DFT results

Calculations on BaLa2Nb2O9 (I4/mmm) with PBE0 yield a calculated minimum vertical band gap of 3.916 eV.

With HSE06+D3, we obtain for orthorhombic C14H8N2Se3 (Pca2_1) (at 4 GPa) a calculated minimum vertical band gap of 1.902 eV and a directionally averaged hole effective mass (harmonic mean) of 2.352 mₑ.

Calculations on monoclinic Be2HgZnTeSe3 (Cm) (+1.6% biaxial strain in the (001) plane, other dimensions held) with HSE06 yield a calculated minimum vertical band gap of 1.402 eV.

Calculations on orthorhombic InAl3AsPSb2 (I2_12_12_1) with evGW0@r2SCAN yield a calculated minimum vertical band gap of 1.735 eV.

Calculations on triclinic InSO3H (P-1) (on the lattice of InSeO3H) with DD-r2SCANH yield a calculated minimum vertical band gap of 3.602 eV and a median optical transition energy of 10.17 eV.

Calculations on tetragonal Ga8As7Sb (I-42m) with HSE06 yield a calculated minimum vertical band gap of 1.151 eV.

With M06-2X, we obtain for K5PdAgO2 (P4/mmm) (+2% uniaxial strain along [001]) (remark: doubtful) a calculated minimum vertical band gap of 3.252 eV.

Calculations on orthorhombic HfTi2SiO8 (Immm) (on the lattice of HfSn2SiO8) with PBEsol yield a calculated minimum vertical band gap of 1.782 eV.

Calculations on Ge2Sb2Se5 (Cm) with HSEsol yield a calculated minimum vertical band gap of 0.383 eV.

Calculations on tetragonal K3Mg2F7 (I4/mmm) (-3% biaxial strain in the (001) plane) with r2SCAN0 yield a calculated minimum vertical band gap of 10.73 eV.

Experiment gives unstrained ZnSe (F-43m) a band gap of 2.6 eV (0 K). With PBEsol, we obtain for hexagonal zinc monoselenide (P6_3mc) (-2.4% uniaxial strain along [11-20]) a calculated minimum vertical band gap of 1.159 eV.

With GLLB-SC, we obtain for SnGeSeTe (Pm) a calculated minimum vertical band gap of 1.043 eV.

With HSE06+D3(BJ), we obtain for orthorhombic sodium orthophosphate (Pnma) a calculated minimum vertical band gap of 5.684 eV.

With DSH, we obtain for monoclinic InSeF (C2/m) a calculated minimum vertical band gap of 2.800 eV.

Calculations on Pb3ZnSe3Te (Pm) with HSE06 yield a calculated minimum vertical band gap of 1.801 eV.

With DSH, we obtain for monoclinic Li8Se3SO16 (P2) a calculated minimum vertical band gap of 8.749 eV and a median optical transition energy of 15.86 eV.

Calculations on triclinic Mg3ZnPb2S4Se2 (P1) (+1.5% biaxial strain in the (001) plane, other dimensions held) with HSE06 yield a calculated minimum vertical band gap of 2.824 eV, an elastic strain energy of 3.557 meV atom⁻¹ and an avg. in-plane stress (+ = tension) of 1.468 GPa.

Calculations on monoclinic Mg4CdZnS6 (P2/m) with DD-RSH-CAM yield a calculated minimum vertical band gap of 3.274 eV.

With HSE06@PBE, we obtain for trigonal Mg4S2SeTe (P3m1) (+2% biaxial strain in the (0001) plane) a calculated minimum vertical band gap of 2.385 eV.

Calculations on hexagonal RbYbS2 (P6_3/mmc) with HSE06 (remark: 4f levels left out) yield a calculated minimum vertical band gap of 4.168 eV, a Voigt–Reuss–Hill shear modulus of 29.77 GPa, an aggregate Young's modulus Y (VRH) of 74.00 GPa, an elastic constant C11 of 92.99 GPa, an elastic constant C12 of 29.28 GPa and an elastic constant C13 of 24.51 GPa.

With HSE06, we obtain for rhombohedral Li4SrAs2 (R-3m) a calculated minimum vertical band gap of 2.125 eV.

Calculations on triclinic SbAsSe4 (P-1) with PBE0 yield a calculated minimum vertical band gap of 2.192 eV.

With RS-DDH, we obtain for orthorhombic oxalonitrile (Pbca) a calculated minimum vertical band gap of 8.580 eV.

With HSE06, we obtain for 4H-Ge (P63/mmc) (+2% uniaxial strain along [0001]) a calculated minimum vertical band gap of 0.369 eV.

In experiments on BaSnO3 (cubic perovskite, Pm-3m) at ambient pressure, the smallest direct gap is 3.1 eV (single crystal, optical transmission). Calculations on rhombohedral barium metastannate (R-3) (at 10 GPa) with vdW-DF2 yield a calculated minimum vertical band gap of 2.908 eV.

With r2SCAN, we obtain for monoclinic UCd2O5 (C2/c) (+2% biaxial strain in the (001) plane) a calculated minimum vertical band gap of 2.207 eV.

With rVV10, we obtain for CS2 (P42/mnm) a calculated minimum vertical band gap of 2.631 eV.

Calculations on triclinic C2H6N10O2 (P-1) (at 1.5 GPa) with DD-r2SCANH yield a calculated minimum vertical band gap of 6.128 eV.

With mTASK, we obtain for triclinic Li2BeSiTe4 (P1) (+3% biaxial strain in the (001) plane) a calculated minimum vertical band gap of 1.708 eV.

With WC, we obtain for rhombohedral InGa3As3P (R3m) a calculated minimum vertical band gap of 0.380 eV.

Calculations on Ag2CdGeS2Se2 (Fmm2) with WC (remark: doubtful: the gap is so narrow that the bands may be crossed or inverted) yield a calculated minimum vertical band gap of 0.051 eV.

Calculations on orthorhombic Ba2CdAs2 (Ibam) with HSE06 yield a calculated minimum vertical band gap of 1.511 eV.